Computed values

Task: estimate the r²SCAN result for AsAlNSb in P3m1.
Answer: average volume per atom 20.8 Å³ per atom

Task: estimate the HISS result for Ta5WCo4 in P4/mmm (remark: doubtful: a missing or small moment may come from starting with too little spin, or none).
Answer: average volume per atom 14.6 Å³ per atom

Task: estimate the r²SCAN result for Pb3Mg2S5 in C2/m.
Answer: average volume per atom 23.3 Å³ per atom

Q: What does PBEsol give for Bi2O2Se in I4/mmm?
A: The average volume per atom is 18.2 Å³ per atom.
In the lab, Bi2O2Se (I4/mmm) shows a volume of 18.49 Å³/atom (diffraction).